1. RuPdSi2 (ruthenium palladium silicide) (P21, #4): rev-vdW-DF2 theoretical energy gap 0.00 eV
2. PbSnO2 (lead tin oxide) (Pma2, #28), -1% biaxial strain in the (001) plane: DFT-LDA theoretical smallest direct gap 1.560 eV
3. In4P3As (R3m, #160), -1% biaxial strain in the (0001) plane: GGA-PBEsol theoretical energy gap 0.22 eV
4. Bi2FeAlO6 (bismuth iron aluminum oxide) (R3, #146): PBE+U effective mass of electrons 1.37 m0
5. Ga4Sb3Bi (P-43m): PET-OMAD-S (machine-learned potential) mean atomic volume 29.3 Å³ per atom
6. delafossite AgInO2: r2SCAN meta-GGA theoretical density 7.138 g/cc, avg. NN distance rNN 2.108 Å, a 3.290 Å, cell length c 18.96 Å, average In-site bond length (6 nearest neighbors) 2.184 Å; vs experiment: a = 3.277, c = 18.878 Å (diffraction)
7. Fe3Ni3C2 (iron nickel carbide) (C2, #5): GGA-PBEsol magnetic moment per atom 0.78 Bohr magnetons per atom
8. Fe2PtNi (Cmmm): SevenNet-0 (machine-learned potential) formation enthalpy -0.09 eV atom⁻¹
9. ReTaS2Se2 (P-6m2, #187): PBE+D3(BJ) theoretical density 8.760 g/cc, avg. NN distance rNN 2.491 Å, a 3.294 Å, cell length c 11.88 Å, average Re-site bond length (6 nearest neighbors) 2.516 Å
10. 3R-MoSSe: HSE06@PBE theoretical smallest direct gap 2.167 eV
11. B27 FeB, no spin: GGA-PBE N(E) within ~0.2 eV of EF 1.292 states/eV per atom, ΔE relative to the FM-initialized calculation 118.3 meV per Fe atom
12. AuSiAs (F-43m, #216), on the lattice of NiSiAs: GGA-PBEsol avg. NN distance rNN 2.438 Å, average Au-site bond length (8 nearest neighbors) 2.438 Å